Calculated properties

compound & space group & system & theory & remark & maximum zone-center phonon frequency (no LO-TO splitting) [cm⁻¹] & measured \\
\hline
Zr$_{2}$BiKO$_{6}$ & Pmm2 & - & SevenNet-0 (machine-learned potential) & without LO-TO splitting & 697 & - \\
AsSbSe2Te & R3m & - & SevenNet-0+D3(BJ) (machine-learned potential) & without LO-TO splitting & 192 & - \\
CuAl & Pmmn & +1.2% biaxial strain in the (010) plane & r2SCAN meta-GGA & without LO-TO splitting & 347 & - \\
boehmite (HAlO$_{2}$) & Cmc2$_{1}$ & -0.8% biaxial strain in the (010) plane & PBE+D3(BJ) & without LO-TO splitting & 3078 & unstrained HAlO2 (boehmite, orthorhombic, Cmc21): highest zone-centre phonon = 3290 cm⁻¹ (powder, 300 K, FTIR) \\
α-GaN & - & +2.4% biaxial strain in the (11-20) plane & GGA-PBE & without LO-TO splitting & 617 & unstrained GaN (P63mc): highest zone-centre phonon = 692 cm⁻¹ (300 K, inelastic x-ray scattering) \\
Sc$_{2}$YN$_{3}$ & P$\bar{3}$m1 & - & PET-OMat-S+D3(BJ) (machine-learned potential) & without LO-TO splitting & 623 & - \\
AlScO3 & P3m1 & - & GGA-PBEsol & without LO-TO splitting & 790 & - \\
Sc$_{2}$YLaO$_{6}$ & P3m1 & - & SevenNet-l3i5 (machine-learned potential) & without LO-TO splitting & 619 & - \\
Zr$_{2}$CaSrO$_{6}$ & P4/mmm & - & MACE-MPA-0 (machine-learned potential) & without LO-TO splitting & 798 & - \\
Pt2Mo-type VNi2 & Immm & - & PET-OMAD-S (machine-learned potential) & without LO-TO splitting & 280 & - \\
NiPdGeSi & P4mm & - & GGA-PBEsol & without LO-TO splitting & 294 & - \\
β-AlCo & - & +2.25% uniaxial strain along [001] & MEAM (force field) & without LO-TO splitting & 303 & - \\
cubic perovskite TiCaO$_{3}$ & - & - & GGA-PBE & without LO-TO splitting & 559 & - \\
ordered Hf$_{0.75}$Zr$_{0.25}$O$_{2}$ & P$\bar{4}$2m & -3% uniaxial strain along [001] & r2SCAN meta-GGA & without LO-TO splitting & 726 & - \\
rutile SnO$_{2}$ & P4$_{2}$/mnm & +1% biaxial strain in the (001) plane & GGA-PBEsol & without LO-TO splitting & 720 & unstrained SnO2 (rutile, P42/mnm): highest zone-centre phonon = 782 cm⁻¹ (single crystal, B2g, Raman active) \\
CuCoRu$_{2}$ & Pmm2 & - & PET-OMat-S (machine-learned potential) & without LO-TO splitting & 257 & - \\
InAlSb2 & P3m1 & -0.5% biaxial strain in the (0001) plane & PET-OMAD-S+D3(BJ) (machine-learned potential) & without LO-TO splitting & 311 & - \\
beta-erbium dihydride & - & - & SevenNet-l3i5 (machine-learned potential) & without LO-TO splitting & 1199 & - \\
Ni$_{2}$PdCo & R3m & - & PET-OMat-S (machine-learned potential) & without LO-TO splitting & 279 & - \\
ordered Ge$_{0.875}$Si$_{0.125}$ & Pmm2 & -3% biaxial strain in the (100) plane & DFT-LDA & without LO-TO splitting & 410 & - \\
cubic RbCdF3 & Pm-3m & - & GGA-PBEsol & without LO-TO splitting & 407 & - \\
CuY$_{2}$S$_{4}$ & I4/mmm & - & GGA-PBE & without LO-TO splitting & 470 & - \\
GaSbP2 & P-4m2 & - & PET-OMat-S (machine-learned potential) & without LO-TO splitting & 296 & - \\
LiBiO2 & R-3m & - & PBE+D3(BJ) & without LO-TO splitting & 412 & - \\